Sn4HgSe5 [I4/mmm]
functional: r²SCAN
density of states within about 0.2 eV of the Fermi level: 0.228 states/eV per atom

1T-ZrTe₂ [P-3m1, No. 164], +3.6% shear, axes [11-20] and [1-100]
functional: LDA
density of states within about 0.2 eV of the Fermi level: 0.327 states/eV per atom
mean Fermi velocity: 4.404 10⁵ m/s

ordered Sn₀.₃₇₅Ge₀.₃₇₅Si₀.₂₅ [R3m, No. 160]
functional: BEEF-vdW
density of states within about 0.2 eV of the Fermi level: 0.118 states/eV per atom

VO₂(R), +1.5% shear, axes [001] and [100]
functional: PBEsol+U
remark: doubtful: the run may have ended in a false, metastable or unconverged electronic or spin state
density of states within about 0.2 eV of the Fermi level: 0.174 states/eV per atom
spin polarisation near the Fermi level: 100 %
largest spin moment on one atom: 1.003 μB
shear stress: 1.249 GPa

TiCo₂As₂ [P-3m1, No. 164], +1.5% [1-100] uniaxial strain
functional: mBEEF
density of states within about 0.2 eV of the Fermi level: 0.680 states/eV per atom

Ta₇W [Cmmm, No. 65], +2% axial strain along [100] at fixed cross-section
functional: GGA-PBEsol
density of states within about 0.2 eV of the Fermi level: 1.206 states/eV per atom
energy relative to the unstrained cell: 6.216 meV/atom
uniaxial stress, positive in tension: 5.683 GPa

Ta₂W₃C₂N₃ [Amm2, No. 38], ε_biax = -4.5% in the (010) plane
functional: BLYP
remark: doubtful: the k-mesh, or the interpolation on it, may be too coarse
density of states within about 0.2 eV of the Fermi level: 0.186 states/eV per atom

ordered Sr₂.₅Ca₀.₅Cd₂ [P4/mmm, No. 123], ε_biax = -2% in the (001) plane
functional: LDA
density of states within about 0.2 eV of the Fermi level: 0.774 states/eV per atom

RbInTe [Cmcm, No. 63]
functional: optB88-vdW
density of states within about 0.2 eV of the Fermi level: 0.105 states/eV per atom

PbPd6Bi [P4/mmm], on the lattice of TiPd6Bi
functional: LDA
remark: doubtful: the k-mesh, or the interpolation on it, may be too coarse
density of states within about 0.2 eV of the Fermi level: 0.442 states/eV per atom

Ni₃Al [I4/mmm, No. 139]
functional: GGA-PBEsol
density of states within about 0.2 eV of the Fermi level: 1.236 states/eV per atom
mean Fermi velocity: 1.858 10⁵ m/s
shear modulus (Hill average): 76.85 GPa
Young's modulus (Hill average): 204.5 GPa
elastic constant C11: 275.0 GPa
elastic constant C12: 141.4 GPa
experiment: Ni3Al (L1_2, Pm-3m): shear modulus = 77.8 GPa; Ni3Al (cubic L12, Pm-3m): Young's modulus = 203.1 GPa (ceramic, 300 K)

AgPAsN [I2₁2₁2₁, No. 24]
functional: GGA-PBEsol
density of states within about 0.2 eV of the Fermi level: 0.063 states/eV per atom

MgNi₅ [Cmmm, No. 65]
functional: rVV10
density of states within about 0.2 eV of the Fermi level: 1.267 states/eV per atom
spin polarisation near the Fermi level: -61.90 %
largest spin moment on one atom: 0.456 μB
magnetocrystalline anisotropy (positive for an easy axis): -0.002 meV/atom
magnetocrystalline anisotropy per volume (positive for an easy axis): -0.023 MJ/m³
orbital moment of the most magnetic element: 0.038 μB

MnFe₂Pt [I-4m2, No. 119], cell parameters taken from MoFe₂Pt
functional: r²SCAN
density of states within about 0.2 eV of the Fermi level: 0.743 states/eV per atom
mean Fermi velocity: 3.344 10⁵ m/s
spin polarisation near the Fermi level: -61.79 %
largest spin moment on one atom: 3.805 μB

TiCo₄Pt₃ [I4/mmm, No. 139], under 9 GPa pressure
functional: GGA-PBEsol
remark: doubtful: two programs disagree under PBEsol
density of states within about 0.2 eV of the Fermi level: 0.958 states/eV per atom
largest spin moment on one atom: 1.208 μB

HfTaGe [I4/mmm]
functional: WC
density of states within about 0.2 eV of the Fermi level: 0.439 states/eV per atom

Fe₃CoS₆ [R-3, No. 148]
functional: GGA-PBEsol
density of states within about 0.2 eV of the Fermi level: 0.973 states/eV per atom
spin polarisation near the Fermi level: -47.42 %
largest spin moment on one atom: 0.810 μB

CrCu₅ [P4/mmm, No. 123]
functional: GGA-PBEsol
remark: not the ground state; doubtful
density of states within about 0.2 eV of the Fermi level: 0.543 states/eV per atom

Nb₃Au₂ [I4/mmm, No. 139], ε_biax = -0.5% in the (001) plane
functional: GGA-PBEsol
density of states within about 0.2 eV of the Fermi level: 0.681 states/eV per atom
energy relative to the unstrained cell: 0.864 meV/atom
mean in-plane stress, positive in tension: -1.486 GPa

Sc₄S₃ [Cmmm, No. 65], ε_biax = -4.5% in the (001) plane
functional: GGA-PBEsol
density of states within about 0.2 eV of the Fermi level: 0.426 states/eV per atom
energy relative to the unstrained cell: 47.62 meV/atom
mean in-plane stress, positive in tension: -9.639 GPa

V₂WSi₆ [C222, No. 21], +1% [001] uniaxial strain
functional: rMS-RPBEl
density of states within about 0.2 eV of the Fermi level: 0.472 states/eV per atom

Sn3S2Se2Te2 [P3m1]
functional: r²SCAN+D3(BJ)
density of states within about 0.2 eV of the Fermi level: 0.214 states/eV per atom

NbCr₅ [Cmmm, No. 65]
functional: GGA-PBEsol
density of states within about 0.2 eV of the Fermi level: 0.634 states/eV per atom

Co2NiCu2Al5 [Cm]
functional: optB86b-vdW
density of states within about 0.2 eV of the Fermi level: 0.539 states/eV per atom

TiRu₃ [Pm-3m, No. 221]
functional: MS-PBEl
density of states within about 0.2 eV of the Fermi level: 1.149 states/eV per atom
mean Fermi velocity: 4.431 10⁵ m/s

Mn₂SnPb₃ [Fmm2, No. 42], (001) in-plane biaxial strain of +2.4%, no out-of-plane cell relaxation
functional: rev-vdW-DF2
density of states within about 0.2 eV of the Fermi level: 0.845 states/eV per atom
spin polarisation near the Fermi level: -25.38 %
largest spin moment on one atom: 3.075 μB

SnCd₂S₂Se [I4mm, No. 107]
functional: r²SCAN
density of states within about 0.2 eV of the Fermi level: 0.115 states/eV per atom

PtAg₃ [Pm-3m, No. 221]
functional: M11-L
remark: doubtful: the k-mesh, or the interpolation on it, may be too coarse
density of states within about 0.2 eV of the Fermi level: 0.231 states/eV per atom
mean Fermi velocity: 10.42 10⁵ m/s

ordered Al₀.₅Ga₀.₅Te [P4/nmm, No. 129]
functional: HSE06
remark: doubtful: the k-mesh, or the interpolation on it, may be too coarse
density of states within about 0.2 eV of the Fermi level: 0.383 states/eV per atom

Y₃Pd₂In₃ [P-62m, No. 189], (0001) in-plane biaxial strain of -2.4%, no out-of-plane cell relaxation
functional: HSEsol
density of states within about 0.2 eV of the Fermi level: 0.474 states/eV per atom
energy relative to the unstrained cell: 17.38 meV/atom
mean in-plane stress, positive in tension: -5.559 GPa

Ta₂Se₃ [P2₁/m, No. 11], ε_biax = -1.5% in the (001) plane
functional: OFR2
density of states within about 0.2 eV of the Fermi level: 0.419 states/eV per atom

VPd₇ [Fm-3m, No. 225]
functional: GGA-PBEsol
density of states within about 0.2 eV of the Fermi level: 1.445 states/eV per atom
spin polarisation near the Fermi level: 28.32 %
shear modulus (Hill average): 72.32 GPa
Young's modulus (Hill average): 193.7 GPa
elastic constant C11: 255.3 GPa
elastic constant C12: 172.9 GPa